First-principles data

Task: estimate the r2SCAN result for the rubidium silver sulfide RbAgS [No. 187] (remark: without LO-TO splitting).
Answer: highest phonon wavenumber at q = 0 (without LO–TO splitting) 194 cm⁻¹

Q: What does optB86b-vdW give for the tantalum nickel silicide TaNi₂Si₂ [No. 139]?
A: The density of states within about 0.2 eV of the Fermi energy is 0.481 states/eV per atom.

Q: What does PBEsol give for Y₂Au₂SO₃ [No. 6]?
A: The static dielectric constant κ is 15.6.

Q: What does r2SCAN give for TiNb2WN4 [Pmm2]?
A: The density of states within about 0.2 eV of the Fermi energy is 0.171 states/eV per atom.

Task: estimate the PBEsol result for the Sr-Cu-Zn-Ga compound SrCuZn₂Ga [No. 44].
Answer: V/N 18.9 A^3/atom

Q: What does LDA give for 1T-palladium disulfide (in the PdSe₂ lattice)?
A: The density of states within about 0.2 eV of the Fermi energy is 0.354 states/eV per atom and the average vF is 3.374 10⁵ m/s.

Q: What does PBEsol+D3(BJ) give for Be2CuGaSe4 [I-42m]?
A: The calculated direct gap Eg,dir is 1.699 eV.

Task: estimate the PBEsol+SOC result for D022 tantalum trialuminide (-1.5% (100) biaxial strain).
Answer: V/N 15.2 A^3/atom
As measured, unstrained TaAl3 (I4/mmm) has a volume of 15.75 Å³/atom (293 K, diffraction).

Task: estimate the r2SCAN result for Ba2CdCu [R3m] (on the lattice of Ba2AgCu).
Answer: wavenumber of the lowest-lying optical phonon at the Brillouin zone centre (negative if imaginary) 42.61 cm⁻¹

Task: estimate the HSE06 result for CGe2Si5 [R3m].
Answer: density of states within about 0.2 eV of the Fermi energy 0.026 states/eV per atom

Q: What does PBEsol give for FeB [Cmcm] (+2.25% shear strain between [100] and [001])?
A: The wavenumber of the lowest-lying optical phonon at the Brillouin zone centre (negative if imaginary) is 231.2 cm⁻¹.

Q: What does MACE-MPA-0 (machine-learned potential) give for Sc₃Ir₃Rh₃Al₂Ga [No. 44]?
A: The K0 is 191 GPa.

Q: What does PBEsol give for Ca₂Zn₄B₄ON [No. 65]?
A: The V/N is 11.9 A^3/atom.

Q: What does r2SCAN give for Ca₃La₃Rh₃PdPt₂ [No. 5]?
A: The density is 7.964 g cm⁻³, the nearest-neighbor distance averaged over all atoms is 2.867 angstrom, the lattice parameter a is 9.295 angstrom, the unit cell dimension b is 11.17 angstrom, the unit cell dimension c is 5.781 angstrom and the angle between the a and c axes of the conventional cell is 111.2 °.

Task: estimate the PBEsol result for Ca₄TeSeF₄ [No. 65].
Answer: wavenumber of the lowest-lying optical phonon at the Brillouin zone centre (negative if imaginary) 78.83 cm⁻¹

Q: What does r2SCAN give for the Sr-Pt-Au compound Sr₈PtAu [No. 12]?
A: The density is 3.819 g cm⁻³, the nearest-neighbor distance averaged over all atoms is 3.007 angstrom, the lattice parameter a is 14.32 angstrom, the unit cell dimension b is 9.006 angstrom, the unit cell dimension c is 10.22 angstrom and the angle between the a and c axes of the conventional cell is 133.9 °.

Task: estimate the PET-OMAD-S (machine-learned potential) result for LaBi₂O₄Br [No. 123] (under uniaxial strain of -1.6% in the [100] direction).
Answer: V/N 18.0 A^3/atom

Task: estimate the r2SCAN+SOC result for the W-Cu-Al compound W₂CuAl [No. 47].
Answer: density of states within about 0.2 eV of the Fermi energy 0.452 states/eV per atom

Q: What does PET-OMat-S (machine-learned potential) give for the V-Sn compound V₂Sn [No. 139] (ε_biax = +2% in the (100) plane, all other strains zero)?
A: The E_strain is 11.70 meV/atom and the mean biaxial stress (tension positive) is 5.626 GPa.

Task: estimate the HSE06+D3 result for gamma-H₄NBr (under uniaxial strain of +0.75% in the [100] direction) (remark: without LO-TO splitting).
Answer: highest phonon wavenumber at q = 0 (without LO–TO splitting) 3297 cm⁻¹
Experiment gives unstrained H4NBr (phase II, disordered cubic (CsCl type), P-43m) a highest zone-centre phonon of 3135 cm⁻¹ (single crystal, 300 K, F2 N-H stretch (nu3), highest Raman-active fundamental, Raman scattering).

Task: estimate the HSE06 result for the silver lutetium bromide Ag₃LuBr₆ [No. 146].
Answer: calculated E_gap 3.33 eV

Q: What does PBEsol give for the Ti-Mo-Cu compound TiMoCu [No. 129]?
A: The E_f is -0.17 eV atom⁻¹.

Q: What does PET-MAD-S 1.6 (machine-learned potential) give for the lead cadmium tin selenide PbCdSn₂Se₄ [No. 10] (under uniaxial strain of -1.5% in the [100] direction)?
A: The V/N is 26.7 A^3/atom.

Task: estimate the r2SCAN result for Sr2ThLi2Te5 [C2/m].
Answer: me* 0.51 m0

Q: What does r2SCAN+SOC give for the cesium palladium hydride Cs₂PdH₂ [No. 139]?
A: The V/N is 27.0 A^3/atom.

Q: What does PBEsol give for MgCdS2 [R3m] (+1% uniaxial strain along [0001])?
A: The E_strain is 0.442 meV/atom and the stress along the uniaxial loading direction (positive for tension) is 0.692 GPa.

Task: estimate the AM05 result for the copper silicide CuSi [No. 71].
Answer: density of states within about 0.2 eV of the Fermi energy 0.254 states/eV per atom and average vF 8.632 10⁵ m/s

Q: What does PBEsol give for PtSnSb [Pmn21]?
A: The wavenumber of the lowest-lying optical phonon at the Brillouin zone centre (negative if imaginary) is 73.04 cm⁻¹, the λ is 0.390 and the 300 K electron mean free path is 9.936 nm.

Q: What does HSE06 give for lead(IV) sulfide [No. 140] (under uniaxial strain of +2.4% in the [100] direction)?
A: The calculated E_gap is 0.54 eV.

Q: What does r2SCAN give for Rb₂K₂AuICl₂ [No. 10]?
A: The mh* (harmonic average over directions) is 1.742 m0, the maximum zone-centre phonon frequency ω_max of the modelled cell is 137.9 cm⁻¹ and the mixing energy relative to Rb₄AuICl₂ and K₄AuICl₂ in the P2/m structure is 10.65 meV/atom.

Q: What does PBEsol give for Mg₃PCl₃ [No. 221] (remark: without LO-TO splitting)?
A: The highest phonon wavenumber at q = 0 (without LO–TO splitting) is 337 cm⁻¹.

Task: estimate the rVV10 result for CuSiSO₂ [No. 26].
Answer: net spin moment 0.08 μ_B/atom